Calculated properties

compound  space group  case  theory  electron affinity [eV]  expt.
zinc blende ZnS  -  (110) surface plane, 11.4 Å film  DFT-PBE  3.6  electron affinity 3.8 eV ((110) face, photoemission ionisation energy minus band gap)
monoclinic BiSbS3  Cm  isolated sheet, 1 layer  DFT (LDA)  5.3  -